First-principles data

Ga<sub>2</sub>SbAs (space group Cm) was studied in PET-OMat-S (machine-learned potential), where its average volume per atom equals 26.9 Å^3/atom.
Within r²SCAN, Zr<sub>3</sub>Hf<sub>3</sub>GeSi<sub>2</sub> (space group P-62m) is found to have an average volume per atom of 19.5 Å^3/atom.
MgYO<sub>4</sub> (space group Cm) was studied in MACE-MPA-0 (machine-learned potential), where its average volume per atom equals 12.7 Å^3/atom.
Pd<sub>2</sub>Se<sub>3</sub>S (space group P-3m1) was studied in HSE06+D3(BJ), where its average volume per atom equals 18.0 Å^3/atom.
Within GGA-PBEsol, LuMn<sub>2</sub>C<sub>2</sub> (space group Fddd) is found to have an average volume per atom of 10.9 Å^3/atom.
Within r2SCAN+D3(BJ)-ATM, Zr<sub>3</sub>NbCu<sub>2</sub> (space group P4/mmm) is found to have an average volume per atom of 18.2 Å^3/atom.
BaScSi (space group P4/nmm) was studied in r²SCAN, where its average volume per atom equals 29.2 Å^3/atom.
Within HSE06, MgZn3In4As4Se4 (space group R3m) is found to have an average volume per atom of 26.4 Å^3/atom.
Mg<sub>6</sub>Pd<sub>2</sub>Zn (space group P-3m1) was studied in r²SCAN, where its average volume per atom equals 17.8 Å^3/atom.
Y<sub>2</sub>HfO<sub>5</sub> (space group Cmcm) was studied in GGA-PBEsol, where its average volume per atom equals 15.2 Å^3/atom.
BaCaPb<sub>2</sub>Sn<sub>4</sub>O<sub>12</sub> (space group P4/mmm) was studied in r²SCAN, where its average volume per atom equals 13.6 Å^3/atom.
In experiments on CuGaS2 (I-42d), the volume is 18.75 Å³/atom (diffraction). CuGaS<sub>2</sub> (space group Fdd2) was studied in MACE-MPA-0 (machine-learned potential), where its average volume per atom equals 19.2 Å^3/atom.
PdCu<sub>2</sub>Ag<sub>6</sub> (space group Immm) was studied in MACE-MPA-0 (machine-learned potential), where its average volume per atom equals 16.4 Å^3/atom.
Within PET-OMat-S (machine-learned potential), Ga<sub>4</sub>PBi<sub>3</sub> (space group P-43m) is found to have an average volume per atom of 30.1 Å^3/atom.
Within r²SCAN, Cu4AlGa3Se2Te6 (space group P1) is found to have an average volume per atom of 26.0 Å^3/atom.
MnFe<sub>2</sub>Co<sub>3</sub> (space group P4/mmm) was studied in MEAM (force field), where its average volume per atom equals 11.6 Å^3/atom.
Within PET-MAD-S 1.6 (machine-learned potential), Y<sub>2</sub>PdGe (space group P2<sub>1</sub>/m) is found to have an average volume per atom of 22.9 Å^3/atom.
SrCaCr2O8 (space group I-4m2) was studied in PET-MAD-S 1.6 (machine-learned potential), where its average volume per atom equals 14.5 Å^3/atom.
Within HSE06+D3, SbAsTe<sub>3</sub> (space group Pnma) is found to have an average volume per atom of 31.0 Å^3/atom.
Within rev-vdW-DF2, Pt<sub>2</sub>TeSCl<sub>4</sub> (space group P1) is found to have an average volume per atom of 23.5 Å^3/atom.
Sr<sub>2</sub>NiGe<sub>2</sub> (space group C2/m) was studied in PET-OMAD-S (machine-learned potential), where its average volume per atom equals 23.3 Å^3/atom.
CGe<sub>3</sub> (space group Pmmn) was studied in r²SCAN, where its average volume per atom equals 17.0 Å^3/atom.
PtTa<sub>2</sub>S<sub>6</sub> (space group C2/m) was studied in r2SCAN+D3(BJ), where its average volume per atom equals 19.3 Å^3/atom.
Within GGA-PBEsol, Cu2TiSe3 (space group Cm) (remark: doubtful: it relaxed to a cell whose proportions differ from the given one's by over 8%) is found to have an average volume per atom of 21.2 Å^3/atom.